Calculated properties

Compound, Space group, Case, Method, Remark, Result, lab value
Y2PbSnO6, R32, -, optB88-vdW, -, theoretical min. direct gap 1.071 eV, -
Sn2ScTaO6, P4/mmm, -, PBE, -, formation energy -2.24 eV atom⁻¹, -
TaNb3As2P2, Cm, +1% biaxial strain in the (001) plane, r²SCAN, doubtful, density of states N(E) averaged over approximately E_F ± 0.2 eV 0.150 states/eV per atom, -
SrLa2Sn3O9, P-3m1, -, PBE, doubtful: it includes the strain energy of another functional's geometry, formation energy -2.05 eV atom⁻¹, -
CdMnSe2, R3m, -, PET-OMat-S (machine-learned potential), not the ground state, atomic volume 27.8 Å³ per atom, -
δ-MoN, P6_3mc, +1.2% equibiaxial strain in (0001), r²SCAN, -, theoretical band gap 0.00 eV, "unstrained MoN (P63mc): band gap = 0 eV (a metal, no gap)"
Mn2PI, Cm, -, LDA, -, formation energy -0.17 eV atom⁻¹, -
ScCd3C, Pm-3m, -, PET-OMat-S (machine-learned potential), without LO-TO splitting, top zone-centre optical mode 343 1/cm, -
ZrTiSe4, P-3m1, -, PBE+D3(BJ), -, volumetric mass density 5.636 g/cm^3; mean nearest-neighbour distance 2.617 Å; unit cell dimension a 3.614 Å; c 23.70 Å; average Ti-site bond length (6 nearest neighbors) 2.570 Å, -
Ga2CuSn, Pmm2, -, LDA, doubtful, average Fermi velocity 8.961 10⁵ m/s, -
Cs2PbMgBr6, P4/mmm, -, PBEsol, -, formation energy -1.56 eV atom⁻¹, -
ScAlN2, P-4m2, -, GW (G0W0 from PBE), -, theoretical band gap 3.12 eV, -
tetragonal BiOBr, -, -, HSE03, -, theoretical min. direct gap 3.070 eV, "smallest direct gap = 3.0 eV (293 K, optical absorption)"
CoPd3GeSi3, Pm, -1% equibiaxial strain in (001), PBE, -, density of states N(E) averaged over approximately E_F ± 0.2 eV 0.306 states/eV per atom; strain energy E_s 2.027 meV/atom; average in-plane stress (tensile positive) -2.194 GPa, -
SnVMoSe6, P3m1, -, rev-vdW-DF2, -, atomic volume 22.1 Å³ per atom, -
Zn2ZrTiO6, R-3, R-3 order with 0% unlike pairs, PBE, -, theoretical band gap 3.01 eV, -
ScAlIn2O6, R3, +2.4% equibiaxial strain in (10-10), PBEsol, -, theoretical min. direct gap 2.382 eV, -
GeSi5, Pmma, -2.4% uniaxial strain along [010], PBE, -, harmonic mean of the directional hole effective masses 0.200 m0; strain energy E_s 5.942 meV/atom; uniaxial normal stress (compression negative) -3.856 GPa, -
IrCo3Si8, Cmmm, -, LDA, -, volumetric mass density 6.379 g/cm^3; mean nearest-neighbour distance 2.289 Å; unit cell dimension a 7.554 Å; cell length b 10.84 Å; c 3.774 Å; average Ir-site bond length (8 nearest neighbors) 2.419 Å, -
CuAsF4, Cmmm, at 12 GPa, LDA, -, density of states N(E) averaged over approximately E_F ± 0.2 eV 0.517 states/eV per atom; maximum site-projected spin moment 0.000 Bohr magnetons, -
Hf2WMo3N6, P3m1, -, PBEsol, -, atomic volume 10.4 Å³ per atom, -
PbSnBr4, C2/m, -, rev-vdW-DF2, -, volumetric mass density 5.088 g/cm^3; mean nearest-neighbour distance 3.023 Å; unit cell dimension a 12.93 Å; cell length b 4.381 Å; c 7.586 Å; conventional-cell β 101.3 deg, -
Al3AsSe3, R3m, -, WC, doubtful: it includes the strain energy of another functional's geometry, formation energy -0.07 eV atom⁻¹, -
TlNbSe2Te2, P-6m2, -, r2SCAN+D3(BJ), -, volumetric mass density 7.643 g/cm^3; mean nearest-neighbour distance 2.816 Å; unit cell dimension a 3.796 Å; c 12.37 Å; average Tl-site bond length (6 nearest neighbors) 2.825 Å, -
Cd3HgTe4, Pm, uniaxial [010] strain of +3%, optB88-vdW, -, atomic volume 37.3 Å³ per atom, -
2H-SnS2, -, uniaxial [11-20] strain of -2%, SevenNet-l3i5+D3(BJ) (machine-learned potential), -, strain energy E_s 2.943 meV/atom; uniaxial normal stress (compression negative) -2.134 GPa, -
cubic CsPbBr3, Pm-3m, -, LDA, -, harmonic mean of the directional hole effective masses 0.142 m0, "CsPbBr3 (Pnma): hole mass = 0.24 m_e (single crystal, angle-resolved photoelectron spectroscopy)"
wurtzite AlN, P6_3mc, "(0001) biaxial strain, ε_∥ = +1%, ε_⊥ = 0", GW (G0W0 from PBE), -, theoretical min. direct gap 5.394 eV, "unstrained AlN (wurtzite, P63mc): band gap = 6.2 eV (300 K, direct)"
Li2TeO3, Cc, +1% equibiaxial strain in (100), LDA, -, CBM effective mass 0.84 m0, -
HfWO4, I-4m2, -, PBE, -, density of states N(E) averaged over approximately E_F ± 0.2 eV 0.472 states/eV per atom, -
ZrTaGe2, Immm, -, PBEsol, -, density of states N(E) averaged over approximately E_F ± 0.2 eV 0.458 states/eV per atom; average Fermi velocity 5.904 10⁵ m/s, -
PbSi2Ge3, Cm, -, r²SCAN, -, formation energy 0.16 eV atom⁻¹, -